First-principles data

ordered KAgSe$_{0.5}$Te$_{0.5}$ (P4mm), (001) in-plane biaxial strain of +2% / PBE / atomic volume: 30 Å³ per atom
B2 AgGd (Pm-3m) / LDA / ρ: 9.713 g/cc / mean NN distance: 3.088 Å / lattice parameter along the a axis: 3.565 Å / mean distance between the gadolinium site and the 8 closest atoms: 3.088 Å; vs lab value: a = 3.64 Å (diffraction)
TaPbSe$_2$ (P-6m2), shear strain of +6.75% between the [0001] and [1-100] directions / PET-MAD-S 1.6 (machine-learned potential) / strain energy: 1.882 meV atom⁻¹ / τ$_{shear}$: 0.408 GPa
GeSc$_2$Se$_2$Te$_2$ (I-4m2), 4 GPa / PBEsol / dilatation ΔV/V: -5.844 %
Fe$_2$CoPdNi$_4$ (C2/m), +0.75% strain applied along the [010] axis / MACE-MPA-0 (machine-learned potential) / strain energy: 0.325 meV atom⁻¹ / σ (uniaxial, tension positive): 1.173 GPa
ordered Ga$_{0.4}$Al$_{0.6}$As (R3m) / SevenNet-0 (machine-learned potential) / single-crystal elastic constant C44: 27.72 GPa / Poisson's ratio (Voigt–Reuss–Hill average): 0.292 / empirically predicted hardness H$_V$: 4.688 GPa / longitudinal acoustic velocity (polycrystalline average): 5.026 km/s / polycrystalline transverse sound velocity: 2.724 km/s / θ$_D$ from elastic constants: 315.4 K
Sc$_2$InN$_3$ (C2/m), shear strain of +3% between the [010] and [100] directions / PBEsol / strain energy: 4.677 meV atom⁻¹ / τ$_{shear}$: 4.275 GPa
YPb$_2$NbO$_6$ (Amm2) / MACE-MPA-0 (machine-learned potential) / B$_0$: 68 GPa
ordered In$_{0.5}$Sc$_{0.5}$N (P3m1), lattice parameters set to InGaN$_2$ values / PBE0 / calculated direct band gap: 3.585 eV
RbMnSb (P4/nmm), (001) in-plane biaxial strain of +3% / PBEsol (remark: doubtful) / electron band mass: 1.50 m_e
ordered In$_{0.5}$Ga$_{0.5}$AlO$_3$ (R3) / SevenNet-l3i5+D3(BJ) (machine-learned potential) / B$_0$: 204 GPa
La$_2$YAl$_3$O$_9$ (P-3m1) / r2SCAN / lattice parameter along the a axis: 5.310 Å / lattice parameter c: 6.496 Å / ρ: 6.193 g/cc / mean NN distance: 2.026 Å / shortest bond length from O to its first coordination sphere: 1.874 Å / d$_{max}$ from O to its first coordination shell: 1.880 Å
NiAs-type MgTe / PBEsol / ε(0): 19; vs lab value: MgTe (β, wurtzite, P63mc): static permittivity 6.1
In2B2SbAs2P (Pmm2) / PET-OMat-S (machine-learned potential) / E$_f$: 0.2 eV atom⁻¹
LuYOsMg (F-43m), +1.6% strain applied along the [110] axis / PET-OMat-S (machine-learned potential) / atomic volume: 22 Å³ per atom
TiWSi$_4$ (F222) / PET-OMat-S (machine-learned potential) / modulus of rigidity (Hill average): 125.4 GPa / polycrystalline Young's modulus (Hill): 305.0 GPa
In$_2$AlB$_3$As$_6$ (P-6) / rev-vdW-DF2 / calculated bandgap: 0.0 eV
FeCo$_2$Ni (P-6m2) / EAM (force field) / frequency of the lowest Γ-point optical mode (negative values denote imaginary frequencies): 84.64 cm^-1
NaH4BO4 (P21/c), at 0.5 GPa / PBE+D3(BJ) / d$_{max}$ from Na to its first coordination shell: 2.481 Å / dilatation ΔV/V: -1.560 %
Eu$_6$Os$_8$Zn$_{15}$ (Fm-3m) / PBE+U / atomic volume: 19 Å³ per atom
GeCS$_4$ (I-4) / PBEsol / single-crystal elastic constant C13: 31.19 GPa / single-crystal elastic constant C33: 61.19 GPa / single-crystal elastic constant C44: 37.46 GPa / Poisson's ratio (Voigt–Reuss–Hill average): 0.211 / longitudinal acoustic velocity (polycrystalline average): 4.706 km/s / polycrystalline transverse sound velocity: 2.848 km/s
SnSSe (Cm) / HSE06@PBE (remark: doubtful: the k-points may have missed a band edge, or a crossing of bands) / calculated direct band gap: 1.537 eV
Ag3AsO3 (R3c) / PBE+D3 / E$_f$: -0.5 eV atom⁻¹
3R-AgAlO$_2$ / PBEsol+D3 / B$_0$: 172 GPa
Ag2SiTeO6 (R3) / LDA / E$_f$: -1.5 eV atom⁻¹
In$_3$AlGa$_2$N$_6$ (P31m) / r2SCAN / frequency of the lowest Γ-point optical mode (negative values denote imaginary frequencies): 117.2 cm^-1
ordered W$_{0.5}$Mo$_{0.5}$Se$_{0.5}$Te$_{1.5}$ (P3m1), (0001) in-plane biaxial strain of -1.2% / PBE0@PBE / calculated direct band gap: 2.040 eV
Si$_3$CGe$_2$ (P3m1), 8 GPa / GFN1-xTB (tight binding) / average DOS within approximately ±0.2 eV of the Fermi level: 0.131 states/eV per atom
ordered Mg$_{0.75}$Zn$_{0.25}$O (P4/mmm), 10 GPa / MACE-MPA-0+D3(BJ) (machine-learned potential) / frequency of the lowest Γ-point optical mode (negative values denote imaginary frequencies): 141.2 cm^-1
Hf$_2$WTi$_2$N$_5$ (Imm2) / PBE / average DOS within approximately ±0.2 eV of the Fermi level: 0.474 states/eV per atom
t-HfO$_2$, +1.6% strain applied along the [100] axis / r2SCAN / strain energy: 2.064 meV atom⁻¹ / σ (uniaxial, tension positive): 3.722 GPa
ordered In$_{0.25}$Ga$_{0.75}$S (P3m1) / LDA / harmonic mean of the directional hole effective masses: 0.325 m_e